First-principles data

BiSb3Se2Te4, 2D form, -0.5% in-plane biaxial strain by DFT-PBE → calculated lowest direct band-gap energy E_dir 0.994 eV
molybdenum trioxide, 2D form, +0.8% in-plane biaxial strain by revPBE → conduction band minimum below the vacuum level 6.4 eV
KLiTa2O6 (space group R3), pressurized to 3 GPa by DFT-PBE → atomic volume 12 A^3/atom
ScGa4Al3N8 (space group Pm), under uniaxial strain of -1% in the [100] direction by DFT-r2SCAN → calculated lowest direct band-gap energy E_dir 3.163 eV
La2NCl3 (space group Ibam), +1% biaxial strain in the (001) plane, other dimensions held by HSE06@PBE → calculated lowest direct band-gap energy E_dir 4.810 eV
MgCdZnO3 (space group P3m1), -1% biaxial strain in the (0001) plane by LDA (VWN) → electron effective mass m* 0.21 m_0
MgZn2O3 (space group P3m1), ordered P3m1 structure with 17% unlike-atom pairs by HSE06@PBE → calculated lowest direct band-gap energy E_dir 2.997 eV; vs experiment: MgZn2O3 (alloy, P63mc): band gap 3.99 eV (film, optical transmission)
copper gallium oxide (space group P3m1) by WC → near-Fermi-level density of states (DOS, window half-width ≈ 0.2 eV) 0.410 states/eV per atom, ⟨v_F⟩ 1.238 10⁵ m/s, maximum local spin moment 0.000 μ_B
nevskite (bismuth monoselenide), (0001) plane strained biaxially by +1% by PBE+D3(BJ) → strain energy per atom 1.258 meV/atom, avg. in-plane stress (+ = tension) 0.754 GPa
Ge2Ga2Se5 (space group P-3m1) by DFT (LDA) → atomic volume 21 A^3/atom
Mg2SnSiAs4 (space group C2) by DFT-PBE → E_form -0.3 eV per atom
SrMnBi2 (space group I-4m2), under uniaxial strain of +0.75% in the [110] direction by B3LYP (remark: doubtful: the step to a band edge, which was taken from another method's bands, may not hold here) → calculated lowest direct band-gap energy E_dir 1.028 eV
InGa2AlAs4 (space group R3m), under uniaxial strain of -1% in the [0001] direction by PBE+D4 → atomic volume 24 A^3/atom
Ni4AlAs3 (space group P-6m2), under uniaxial strain of -1.5% in the [0001] direction by PET-MAD-S 1.6 (machine-learned potential) → atomic volume 14 A^3/atom
BaZrAl4Ge4 (space group P2/m), (001) plane strained biaxially by -1.5% by DFT-PBE (remark: doubtful) → strain energy per atom 2.672 meV/atom
Ge2Au2Te5 (space group P-3m1), in the Ge2Ga2Te5 lattice by rev-vdW-DF2 → nearest-neighbor distance averaged over all atoms 2.949 angstrom, average of the 6 shortest interatomic distances from the Au site 2.928 angstrom
La2FeAlO6 (space group P4/mmm), at 20 GPa by BLYP (remark: doubtful) → maximum local spin moment 1.363 μ_B
Li2O (space group Pn-3m) by revPBE (remark: doubtful: the cell is unstable against strain in DFT) → C11 48.31 GPa, C12 50.67 GPa, C44 36.27 GPa
W3ReS8 (space group P-6m2), pressurized to 4.5 GPa by GFN1-xTB (tight binding) (remark: doubtful: it relaxed to a cell whose proportions differ from the given one's by over 8%) → atomic volume 16 A^3/atom
zinc telluride (space group P63mc) by PET-MAD-S 1.6 (machine-learned potential) → min. optical phonon freq. at Γ (imag. as negative) 34.64 cm⁻¹
TlGaSb2 (space group P-4m2) by DFT-r2SCAN → E_form 0.0 eV per atom
Cd2Sn2GeO8 (space group C2/m) by PBE0@PBE → calculated energy gap 2.9 eV
platinum (space group Fm-3m), pressurized to 5 GPa by AM05 → atomic volume 15 A^3/atom; vs experiment: Pt (Fm-3m) at ambient pressure: volume 15.09 Å³/atom (diffraction)
Al2AsSb (space group R3m), +0.8% biaxial strain in the (10-10) plane by DFT (LDA) → atomic volume 26 A^3/atom
wurtzite gallium arsenide by DFT-HSE06 → calculated lowest direct band-gap energy E_dir 0.937 eV; vs experiment: GaAs (ZnS type, F-43m): band gap 1.35 eV (298 K)
Ge5Si (space group Imm2), under uniaxial strain of -1% in the [100] direction by DFT-PBEsol → min. optical phonon freq. at Γ (imag. as negative) 74.74 cm⁻¹
CaPt5 (space group P6/mmm) by DFT-PBEsol → near-Fermi-level density of states (DOS, window half-width ≈ 0.2 eV) 0.581 states/eV per atom
Ag2AsO3F (space group C2/c), -4.5% strain along the [100] axis, no transverse cell relaxation by DFT-PBEsol → calculated energy gap 0.0 eV
MnGeSe3 (space group R3) by DFT-PBEsol (remark: not the ground state) → magnetic moment per atom 0.0 μB/atom
CuZn2InSe4 (space group I-42m) by PET-OMAD-S (machine-learned potential) → atomic volume 23 A^3/atom
Pt2Cu3Al5 (space group P4/mmm) by DFT-PBEsol (remark: doubtful: the k-mesh, or the interpolation on it, may be too coarse) → near-Fermi-level density of states (DOS, window half-width ≈ 0.2 eV) 0.295 states/eV per atom
SbVO4 (space group I-4m2) by DFT-PBEsol (remark: not the ground state) → magnetic moment per atom 0.3 μB/atom